First-principles data

KNO2 (Imm2)
functional: SevenNet-0 (machine-learned potential)
energy of formation: -1.00 eV per atom
lab value: KNO2 (rhombic): formation enthalpy = -88.39 kcal/mol (298 K)

Bi3Sb2Se (#164)
functional: DFT (LDA)
calculated band gap: 0.00 eV

CdZnSSe (#8)
functional: TM
calculated smallest direct gap: 1.139 eV
lab value: Cd0.5Zn0.5S0.5Se0.5 (wurtzite, P63mc): band gap = 2.45 eV (film, 300 K, optical transmission)

niobium nitride (Nb2N) (#194)
functional: DFT (LDA)
density of states within about 0.2 eV of the Fermi level: 0.506 states/eV per atom

W3MoS3Se5 (#156), at 1.5 GPa
functional: rVV10
volume: 19.7 Å³ per atom

GeS2 (#33)
functional: DFT (PBEsol)
static permittivity: 9.6

Hg2GeSnBi4 (#82)
functional: DFT (PBEsol)
energy of formation: 0.17 eV per atom

aluminum gallium oxide (Al3GaO6) (#7)
functional: DFT (PBEsol)
volume: 8.6 Å³ per atom

ruthenium zirconium silicide (Ru3Zr2Si) (#164)
functional: DFT (r2SCAN)
bulk modulus: 218 GPa

Sr2SiAl7 (P-4m2)
functional: DFT (r2SCAN)
energy of formation: -0.23 eV per atom

WSTe (#160), at 2 GPa
functional: GW (G₀W₀@PBE)
calculated band gap: 0.78 eV

BeCdSi2P4 (#82)
functional: DFT (PBEsol)
energy of formation: -0.26 eV per atom

intermetallic FeCo2Pb (#225)
functional: PET-OMat-S (machine-learned potential)
energy of formation: 0.34 eV per atom

Fe3Rh (Pm-3m)
functional: HSE12
remark: not the ground state
calculated band gap: 0.00 eV

AgBSe2 (#122)
functional: DFT (PBEsol)
remark: doubtful: the cell is unstable against strain in DFT
elastic constant C11: 125.7 GPa
elastic constant C12: 75.13 GPa
elastic constant C13: 71.71 GPa
elastic constant C33: 90.27 GPa
elastic constant C44: -21.30 GPa

Pt2Mo-type VNi2
functional: PET-OMAD-S (machine-learned potential)
remark: without LO-TO splitting
top optical phonon: 279 cm⁻¹

Ba2CrNbSO5 (#107)
functional: DFT (r2SCAN)
remark: not the ground state
density: 5.978 g/cm³
mean distance to the nearest neighbour: 2.198 Å
lattice constant a: 5.755 Å
lattice constant c: 8.918 Å
mean distance from O to its 2 nearest neighbours: 2.046 Å
mean distance from S to its 2 nearest neighbours: 2.401 Å

intermetallic Cu2Al3 (#164)
functional: HSE12s
density of states within about 0.2 eV of the Fermi level: 0.200 states/eV per atom

Sr2SCl2 (#164)
functional: PET-OMAD-S+D3(BJ) (machine-learned potential)
elastic constant C44: 32.54 GPa
Poisson's ratio (Hill average): 0.317

LiKSTe4 (#82)
functional: SCAN
hole mass (harmonic mean over directions): 0.842 m_e

Al4As3Bi (P-43m)
functional: GAM
remark: without LO-TO splitting
top optical phonon: 363 cm⁻¹

intermetallic NbPt3 (#221)
functional: PET-OMAD-S (machine-learned potential)
volume: 15.4 Å³ per atom
lab value: NbPt3 (P21/m): volume = 15.35 Å³/atom (diffraction)

barium tin nitride (BaSnN2) (#129)
functional: hybrid DFT (HSE06)
calculated band gap: 0.95 eV

copper mercury oxide (Cu2HgO4) (#141)
functional: PET-OMat-S (machine-learned potential)
elastic constant C11: 145.8 GPa
elastic constant C12: 30.53 GPa
elastic constant C13: 28.70 GPa
elastic constant C33: 41.76 GPa
elastic constant C44: 13.45 GPa

RhNi2Al3 (P4/mmm)
functional: r2SCAN-L
density of states within about 0.2 eV of the Fermi level: 0.394 states/eV per atom

InAl4P3N2 (R3m)
functional: DFT (PBEsol)
energy of formation: -0.41 eV per atom

lutetium zirconium tantalum oxide (LuZrTaO6) (#102)
functional: DFT (PBEsol)
elastic constant C13: 139.4 GPa
elastic constant C33: 436.4 GPa
elastic constant C44: 83.08 GPa
Poisson's ratio (Hill average): 0.307

Au2CdSiSe3Te (#8)
functional: DFT (PBEsol)
shear modulus (Hill average): 14.48 GPa
Young's modulus (Hill average): 38.53 GPa
highest zone-centre vibration of the computed cell: 407.6 cm⁻¹
Poisson's ratio (Hill average): 0.330
longitudinal speed of sound in a polycrystal: 2.771 km/s
transverse speed of sound in a polycrystal: 1.395 km/s

intermetallic MgRhPtAl (#216)
functional: OFR2
volume: 14.0 Å³ per atom

potassium bismuth sulfide (KBiS2) (#164)
functional: revPBE0
calculated smallest direct gap: 3.126 eV
median energy of the optical transitions: 5.432 eV
lab value: KBiS2 (alloy, Fm-3m): band gap = 1.23 eV (diffuse reflectance)

Hf2Nb2PdIn (Pm)
functional: DFT (PBEsol)
volume: 18.5 Å³ per atom

cesium sodium cadmium arsenide (CsNaCd2As2) (#164)
functional: DFT (PBEsol)
remark: without LO-TO splitting
top optical phonon: 200 cm⁻¹